compound & symmetry & system & observed & theory & remark & highest zone-center phonon [cm⁻¹] \\
\hline
TiCoSi & P$\bar{6}$2m, hexagonal & - & - & PBE & without LO-TO splitting & 435 \\
Y$_{2}$TaNbO$_{8}$ & C2, monoclinic & +1.5% uniaxial deformation along [001] & - & PBEsol & without LO-TO splitting & 796 \\
HgCuC$_{2}$O$_{6}$ & R$\bar{3}$, rhombohedral & - & - & MACE-MPA-0 (machine-learned potential) & without LO-TO splitting & 1305 \\
ScSbSeTe$_{2}$ & - & two-dimensional (2D) nanosheet & - & PBE & without LO-TO splitting & 236 \\
LuYIn$_{4}$Ga$_{2}$ & Pmm2, orthorhombic & - & - & SevenNet-0 (machine-learned potential) & without LO-TO splitting & 122 \\
ScTaO$_{4}$ & P$\bar{4}$m2, tetragonal & - & - & PBE & without LO-TO splitting & 658 \\
AgNiSn$_{2}$ & P$\bar{3}$m1, trigonal & - & - & PBEsol & without LO-TO splitting & 222 \\
Pb$_{2}$AsTaS$_{6}$ & C2/m, monoclinic & - & - & SevenNet-l3i5 (machine-learned potential) & without LO-TO splitting & 390 \\
ordered W$_{0.5}$Mo$_{0.5}$N & P$\bar{3}$m1, trigonal & - & - & SevenNet-l3i5 (machine-learned potential) & without LO-TO splitting & 442 \\
ordered CdS$_{0.75}$Se$_{0.25}$ & P3m1, trigonal & - & - & PBE+D3(BJ) & without LO-TO splitting & 306 \\
CsCl-type TaMo & - & - & - & EAM (force field) & without LO-TO splitting & 174 \\
HgZnOSe & P3m1, trigonal & - & - & MACE-MPA-0 (machine-learned potential) & without LO-TO splitting & 338 \\
Ti$_{2}$RuAl & P4/mmm, tetragonal & - & - & MACE-MPA-0 (machine-learned potential) & without LO-TO splitting & 341 \\
Cs$_{2}$Cd$_{2}$Sb$_{2}$SeS$_{5}$ & Cm, monoclinic & - & - & PET-MAD-S 1.6 (machine-learned potential) & without LO-TO splitting & 303 \\
MoSSe & P-6m2 & -1.6% uniaxial strain along [1-100] & MoSSe (Janus 2H-type monolayer, P3m1): highest zone-centre phonon = 441 cm⁻¹ (monolayer, 298 K, Raman) & CHGNet 0.3.0+D3(BJ) (machine-learned potential) & without LO-TO splitting & 423 \\
MgCdZn$_{2}$O$_{4}$ & P3m1, trigonal & - & - & MACE-MPA-0 (machine-learned potential) & without LO-TO splitting & 550 \\
marcasite-type RuAs2 & Pnnm & at 8 GPa & - & r2SCAN & without LO-TO splitting & 321 \\
Cr$_{4}$ZnGeC$_{2}$ & P$\bar{6}$m2, hexagonal & - & - & SevenNet-l3i5 (machine-learned potential) & without LO-TO splitting & 617 \\
NaSbTe$_{2}$ & R$\bar{3}$m, rhombohedral & +2.4% uniaxial deformation along [0001] & - & PBEsol & without LO-TO splitting & 165 \\
ferruccite (NaBF$_{4}$) & Cmcm, orthorhombic & strained +3.6% in shear between [010] and [001] & - & r2SCAN & without LO-TO splitting & 1106 \\
CaCuP & P6$_{3}$/mmc, hexagonal & - & - & r2SCAN & without LO-TO splitting & 301 \\
Sc$_{4}$BN$_{5}$ & C2/m, monoclinic & - & - & PET-MAD-S 1.6 (machine-learned potential) & without LO-TO splitting & 686 \\
Ta$_{2}$NS & Amm2, orthorhombic & - & - & PET-OMat-S (machine-learned potential) & without LO-TO splitting & 654 \\
Sb$_{2}$SeTe$_{2}$ & - & two-dimensional (2D) nanosheet & - & PBEsol & without LO-TO splitting & 187 \\
Ni2NBr & P-4m2 & - & - & PET-MAD-S 1.6 (machine-learned potential) & doubtful: it relaxed to a cell whose proportions differ from the given one's by over 8%; without LO-TO splitting & 657 \\
zinc-blende InP & F$\bar{4}$3m, cubic & +3% (001) biaxial strain, out-of-plane dimension fixed & unstrained InP (zinc blende, F-43m): highest zone-centre phonon = 305 cm⁻¹ (single crystal, 300 K, Raman scattering) & RPBE & without LO-TO splitting & 253 \\
ordered Mg$_{0.5}$Zn$_{0.5}$O & Pmn2$_{1}$, orthorhombic & uniaxial strain ∥ [001]: -2.4%, transverse dimensions constant & - & rigid-ion Morse (force field) & without LO-TO splitting & 713 \\
Ir$_{2}$NiCuAl$_{4}$ & Cmmm, orthorhombic & - & - & PET-OMat-S (machine-learned potential) & without LO-TO splitting & 385 \\
cinnabar-type HgO & - & biaxially strained by +0.75% in the (0001) plane & - & MACE-MPA-0+D3(BJ) (machine-learned potential) & without LO-TO splitting & 554 \\
La2Si2O7 & Fd-3m & -2.4% uniaxial strain along [001] & - & MACE-MPA-0+D3(BJ) (machine-learned potential) & without LO-TO splitting & 690 \\
Zr$_{2}$VRu$_{3}$Si$_{3}$ & Amm2, orthorhombic & - & - & SevenNet-0 (machine-learned potential) & without LO-TO splitting & 415 \\
BiI3 & - & sheet & - & PET-OMAD-S (machine-learned potential) & without LO-TO splitting & 142 \\